Calculated properties

- Cs2Rb2ZnBi2 [R-3m]: hybrid DFT (HSE06) a 11.20 Å, unit-cell edge length b 6.466 Å, cell length c 11.10 Å, mass density 4.036 g/cm³, average nearest-neighbor distance 3.350 Å, Zn–neighbour distance averaged over the 2 closest atoms 2.573 Å
- Pt3Si [Pnma], Ga substituting for Si, 1 in 8: r²SCAN+rVV10+SOC (remark: doubtful: it includes the strain energy of another functional's geometry) substitution energy E_sub 0.29 eV
- Gd2Ti2O7 [Fd-3m], Eu substituting for Gd, 1 in 8: HSEsol calculated E_LUMO − E_HOMO 3.353 eV, cell spin magnetic moment 55 μ_B, maximum spin magnetic moment on a single atom 6.902 μ_B
- Ga6AlP4As3 [Imm2, #44], silicon atom occupying a phosphorus lattice site (site 2 of 4), substituted fraction x = 1/8: PET-OMat-S (machine-learned potential) substitution energy E_sub 1.43 eV
- Cu2InAlSe4 [I-42m, #121], thallium atom occupying an indium lattice site, substituted fraction x = 1/4: hybrid DFT (HSE06) (remark: doubtful: it includes the strain energy of another functional's geometry) substitution energy E_sub 1.10 eV
- Sr2Au [I4/mcm], Zn substituting for Au, 1 in 8: DFT (r2SCAN) substitution energy E_sub 1.41 eV
- ScTiSnN [P-3m1, #164], neutral tin-on-titanium antisite, 32-site supercell, all Δμ = 0 relative to the elemental phases: r²SCAN+SOC (remark: doubtful: it includes the strain energy of another functional's geometry) defect formation energy 5.00 eV
- ScCuSnS3 [Cmc21], neutral S vacancy (next to 1 Cu, 2 Sc and 1 Sn), 36-atom cell: DFT (r2SCAN) calculated largest energy gap near the Fermi level 0.809 eV, calculated E_LUMO − E_HOMO 0.809 eV
- SrCuO2 [Cmcm]: DFT-PBEsol calculated bandgap 0.00 eV [experiment: band gap 1.42 eV (single crystal, 300 K, polarized absorption)]
- (100)-oriented MgCdSSe surface [Pmn2_1, #31], 6.2 Å slab: HSEsol E_vac − E_CBM 3.39 eV
- Ti3Ta2Ru4Co [P4mm, #99]: DFT (r2SCAN) mean density of states in a window of roughly ±0.2 eV centred on EF 0.892 states/eV per atom
- ReSTe [I-4m2, #119], cobalt atom occupying a rhenium lattice site, substituted fraction x = 1/8: PBEsol+DMFT largest lasting magnetic moment of any d shell in the paramagnetic regime 0.261 μ_B, instantaneous d-shell moment (maximum over sites) 1.366 μ_B
- Hf2Ir [I4/mmm, #139]: DFT (r2SCAN) volume per atom 18.5 Å^3/atom
- Ir3Pt [P4/mmm], (110) surface, 3.8 Å film: DFT-PBEsol work function φ 5.85 eV
- TiNi6Al [P4/mmm, #123]: WC calculated bandgap 0.00 eV
- SnGe3C [Cm, #8]: DFT (r2SCAN) calculated bandgap 0.00 eV
- BaCa3Ge2 [Pmc21], (110) surface, 4.3 Å film: hybrid DFT (HSE06) average nearest-neighbor distance 3.045 Å, separation of the film's two opposite outermost atomic planes 3.590 Å, separation of the closest pair of atoms 2.996 Å
- Ga2B3N5 [Cm, #8], neutral nitrogen vacancy (site 2 of 5), 30-site supercell, all Δμ = 0 relative to the elemental phases: PET-OMat-S (machine-learned potential) defect formation energy 1.88 eV
- (100)-oriented AgSnBi surface [I4mm, #107], 6.7 Å slab: DFT (r2SCAN) work function φ 4.10 eV
- (111)-oriented Y6Al2O surface [Fm-3m, #225], 5.5 Å slab: hybrid DFT (HSE06) mean density of states in a window of roughly ±0.2 eV centred on EF 0.961 states/eV per atom
- ZnOsF6 [R-3], Nb substituting for Os, 1 in 4: DFT (r2SCAN) (remark: doubtful: the run may have ended in a false, metastable or unconverged electronic or spin state) mean density of states in a window of roughly ±0.4 eV centred on EF 0.366 states/eV per atom, spin polarization ratio near the Fermi energy -73.46 %, maximum spin magnetic moment on a single atom 1.057 μ_B
- Al6Ge5 [R-3c, #167], nickel atom occupying an aluminum lattice site, substituted fraction x = 1/24: MACE-MPA-0 (machine-learned potential) substitution energy E_sub -0.04 eV
- In7GaSe8 [R3m]: HSE06+D3 a 7.988 Å, cell length c 25.59 Å, mass density 5.303 g/cm³, average nearest-neighbor distance 2.593 Å, mean spacing of neighbouring layers 8.529 Å
- MoIr3 [P6_3/mmc, #194], antimony atom occupying a molybdenum lattice site, substituted fraction x = 1/6: DFT-PBEsol substitution energy E_sub 1.95 eV